[r2SCAN] Ga7P3As2Sb2 (R3m), +2.4% shear strain between [11-20] and [0001] (remark: without LO-TO splitting): ω_max(Γ) = 365 1/cm
[LDA] B19 WIr (Pmma) (remark: without LO-TO splitting): ω_max(Γ) = 193 1/cm
[PET-MAD-S 1.6 (machine-learned potential)] CaTiPt₂Sn (I4̄m2): Hill-averaged shear modulus GH = 32.03 GPa, VRH Young's modulus = 87.75 GPa, elastic stiffness constant C11 = 136.2 GPa, elastic stiffness constant C12 = 85.78 GPa, elastic stiffness constant C13 = 100.2 GPa, elastic stiffness constant C33 = 190.7 GPa
[r2SCAN] Nb₄InC₂O (P6̄m2): volume = 13.7 Å³ per atom
[HSE06] CsZn₄BiAs₂ (P4/mmm), +2% [001] uniaxial strain (remark: doubtful): computed band-gap energy = 0.23 eV
[r2SCAN] Co₂IrSi₃ (P4/mmm): formation energy per atom = -0.27 eV per atom
[PBEsol] Cs₃RbLi₂P₂ (Pm), uniaxially strained by +3% along [100], zero transverse strain (remark: without LO-TO splitting): ω_max(Γ) = 490 1/cm
[r2SCAN] WAlO₄ (Cmmm), (010) in-plane biaxial strain of +1.2% (remark: without LO-TO splitting): ω_max(Γ) = 863 1/cm
[PBEsol] fcc Pt, (111) in-plane biaxial strain of +0.75%: phonon-limited basal-plane resistivity at 300 K = 8.087 micro-ohm cm, c-axis electron-phonon resistivity at 300 K = 7.522 micro-ohm cm, total EPC strength λ = 0.531, electron mean free path at 300 K = 5.917 nm; vs experimental value: unstrained Pt (Fm-3m): resistivity = 10 μΩ cm (293 K), electron–phonon coupling constant = 0.6 (empirical, from tunnelling, Tc and specific heat); unstrained Pt (face-centered cubic, Fm-3m): resistivity = 10.6 μΩ cm
[PBEsol] Ta₃Pd₂Zn (P4mm), using the Zr₃Pd₂Zn cell parameters: ρ × λ parallel to the c axis = 47.35 10⁻¹⁶ Ω m²
[GW (G0W0@r²SCAN)] Cs₂Cd₂SSe₂ (C2/m), (100) in-plane biaxial strain of -1%: computed band-gap energy = 2.68 eV
[rev-vdW-DF2] ScRhTe (F4̄3m), (001)-plane biaxial strain: +2.25%, cell clamped out of plane: frequency of the lowest Γ-point optical mode (negative values denote imaginary frequencies) = 151.8 1/cm
[MACE-MPA-0 (machine-learned potential)] Au₂Ag (I4/mmm): formation energy per atom = -0.02 eV per atom
[PBEsol] BaPtInSn₂ (Imm2), (001) in-plane biaxial strain of -0.8%: frequency of the lowest Γ-point optical mode (negative values denote imaginary frequencies) = 49.51 1/cm
[HSE06] LaCuGa₂Al₄ (P4/mmm), using the LaAuGa₂Al₄ cell parameters: N(E) within ~0.2 eV of EF = 0.210 states/eV per atom
[M06-SX] CaLa₂VO₆ (R3̄): magnetization M = 0.10 μB/atom
[LDA] AlGa₃S₄F₄ (P3m1): formation energy per atom = -1.71 eV per atom
[N12] HfRuRhGa (F4̄3m): computed band-gap energy = 0.00 eV
[HSE06] MgInGa₄S₈ (F4̄3m) (remark: without LO-TO splitting): ω_max(Γ) = 381 1/cm
[r2SCAN] Sr4CdHgAs4 (Cm), -0.5% biaxial strain in the (001) plane: frequency of the lowest Γ-point optical mode (negative values denote imaginary frequencies) = 46.84 1/cm
[r2SCAN] 2H delafossite AgAlO₂, strained +2.25% in shear between [112̄0] and [0001] (remark: without LO-TO splitting): ω_max(Γ) = 807 1/cm; vs experimental value: unstrained AgAlO2 (3-layer polytype, R-3m): highest zone-centre phonon = 711 cm⁻¹ (powder, Raman)
[PBEsol] La₄Se₃SCl₄ (Pm), (001) in-plane biaxial strain of +1.2% (remark: doubtful): εs = 20.1
[SOGGA] ReAlSn (I4mm): frequency of the lowest Γ-point optical mode (negative values denote imaginary frequencies) = 157.7 1/cm
[rSCAN] LaZn₂InGe (Imm2): N(E) within ~0.2 eV of EF = 0.373 states/eV per atom